We ran r2SCAN meta-GGA on In4N3As (Pmm2) and found that its cell parameter a is 3.696 Å, its unit cell dimension b is 7.538 Å, its c lattice constant is 5.230 Å, its mass density is 6.567 g/cc and its nearest-neighbor distance averaged over all atoms is 2.236 Å.
When SrGeTeS6 (P312) is calculated with HSE06@PBE, the calculated lowest direct bandgap is 1.108 eV.
We ran r2SCAN meta-GGA on CaWO3 (Pm-3m) and found that its E_f is -2.47 eV/atom.
When LaBiAl2O6 (P4_2/mcm) (ε_[100] = +1%, uniaxial) is calculated with DFT (PBEsol), the strain energy Es is 0.912 meV per atom and the uniaxial tensile stress (negative in compression) is 2.972 GPa.
When Mg3Cd2O5 (Immm) (+3% biaxial strain in the (001) plane, other dimensions held) is calculated with DFT-LDA, the CBM effective mass is 0.22 mₑ.
In experiments on Al2O3 (R-3c) at ambient pressure, the volume is 8.47 Å³/atom (diffraction). When Al2O3 (Pnnm) (at 8 GPa) is calculated with MACE-MPA-0 (machine-learned potential), the atomic volume is 11.4 Å³ per atom.
As measured, ZrO2 (P21/c) has a volume of 11.74 Å³/atom (diffraction). We ran DFT (PBEsol) on m-zirconium oxide and found that its atomic volume is 11.6 Å³ per atom.
We ran DFT-LDA on VMoN2 (P-3m1) and found that its DOS near EF (about ±0.2 eV) is 0.465 states/eV per atom and its ⟨vF⟩ is 5.002 10⁵ m/s.
We ran DFT (PBEsol) on ordered In0.5Ga0.5AlSe3 (R3) (remark: doubtful: the gap is so narrow that the bands may be crossed or inverted) and found that its calculated bandgap is 0.11 eV.
When RuNiSi4 (R-3m) (at 2.5 gigapascals) is calculated with DFT (PBEsol), the atomic volume is 13.8 Å³ per atom.
We ran DFT (PBEsol) on lutetium chromite (LuCrO3) (R-3c) and found that its calculated lowest direct bandgap is 1.553 eV.
When ordered Hf0.5Zr0.5Mo2 (F-43m) (at 5 gigapascals) is calculated with r²SCAN+D3(BJ)-ATM+SOC, the DOS near EF (about ±0.2 eV) is 0.497 states/eV per atom.
We ran DFT (PBE) on ordered Ge0.1Si0.9 (R3m) and found that its cell parameter a is 3.885 Å, its c lattice constant is 47.57 Å, its mass density is 2.608 g/cc and its nearest-neighbor distance averaged over all atoms is 2.371 Å.
When ordered Cd0.75Zn0.25Se (Pm) is calculated with DFT (PBEsol), the lowest Γ-point phonon frequency excluding acoustic modes (imaginary reported as negative) is 33.25 cm⁻¹.
We ran DFT (PBEsol) on ReWMo2O12 (I4mm) (ε_[001] = +1.2%, uniaxial) and found that its uniaxial tensile stress (negative in compression) is 1.623 GPa.
In the lab, unstrained PbHfO3 (orthorhombic perovskite, Pbam) shows a bulk modulus of 142 GPa. We ran PET-OMat-S (machine-learned potential) on lead hafnate (PbHfO3) (Pm-3m) (lattice fixed to that of PbTiO3) and found that its incompressibility is 285 GPa.
When La4PbSb2 (I-42d) (+0.8% (001) biaxial strain) is calculated with SevenNet-0 (machine-learned potential), the strain energy Es is 1.124 meV per atom and the average in-plane stress (tensile positive) is 0.653 GPa.
Experimentally, Sc2O3 (Ia-3) has a band gap of 5.7 eV. We ran r2SCAN meta-GGA on scandium(III) oxide (Sc2O3) (R-3c) and found that its calculated bandgap is 4.81 eV.
When ordered W0.5Mo0.5O3 (Pmma) (+2% (100) biaxial strain) is calculated with PET-OMat-S (machine-learned potential), the strain energy Es is 13.19 meV per atom and the average in-plane stress (tensile positive) is 6.892 GPa.
When titanium mononitride (TiN) (+1.5% (110) biaxial strain) is calculated with DFT (PBE), the DOS near EF (about ±0.2 eV) is 0.440 states/eV per atom, the ⟨vF⟩ is 6.775 10⁵ m/s, the strain energy Es is 7.472 meV per atom and the average in-plane stress (tensile positive) is 8.197 GPa.
We ran PET-OMat-S (machine-learned potential) on gallium sesquisulfide (Ga2S3) (R-3c) and found that its lowest Γ-point phonon frequency excluding acoustic modes (imaginary reported as negative) is 61.35 cm⁻¹.
We ran WC on a two-dimensional structure of titanium dibromide (TiBr2) (remark: doubtful: the gap is so narrow that the bands may be inverted) and found that its hole eff. mass (directional harmonic avg.) is 1.793 mₑ.
We ran DFT (PBEsol) on LiBiTi2O6 (R3) (+2% (0001) biaxial strain) (remark: doubtful) and found that its hole eff. mass (directional harmonic avg.) is 2.115 mₑ.
When a sheet of GeSnI4 (+0.75% biaxial strain in its plane) is calculated with HSE06+D3(BJ), the E_vac − E_VBM is 6.36 eV.
We ran DFT (PBEsol) on PtPd2NiSi4 (Pm) (+0.75% (001) biaxial strain) and found that its longest Si bond length in the first coordination shell is 2.867 Å and its relative change in the (001) interplanar spacing is -0.790 %.
In experiments on Si3N4 (amorphous) at ambient pressure, the electronic permittivity is 3.8. When gamma-Si3N4 (Fd-3m) (at 3 GPa) is calculated with DFT (PBEsol), the lowest Γ-point phonon frequency excluding acoustic modes (imaginary reported as negative) is 311.9 cm⁻¹ and the mean clamped-ion dielectric constant is 5.273.
Experimentally, WO3 (P21/c) has a volume of 13.24 Å³/atom (diffraction). When ReO3-type tungstic oxide is calculated with RPBE, the atomic volume is 14.3 Å³ per atom.
When Ti3Co3GeSi2 (P-6) is calculated with BLYP, the DOS near EF (about ±0.2 eV) is 0.818 states/eV per atom and the maximum site-projected spin moment is 0.001 μ_B.
We ran PET-OMat-S (machine-learned potential) on MnFePd6 (P4/mmm) (-1.5% (001) biaxial strain) and found that its atomic volume is 14.7 Å³ per atom.
When Nb4TaC2N3 (P-6m2) is calculated with r2SCAN meta-GGA, the DOS near EF (about ±0.2 eV) is 0.408 states/eV per atom.
As measured, ZrN (Fm-3m) at ambient pressure has a volume of 11.99 Å³/atom (diffraction). We ran DFT (PBEsol) on cubic zirconium mononitride (at 5 gigapascals) and found that its atomic volume is 11.6 Å³ per atom.
We ran MACE-MPA-0 (machine-learned potential) on Pb2BiNbO6 (P4/mmm) and found that its atomic volume is 15.7 Å³ per atom.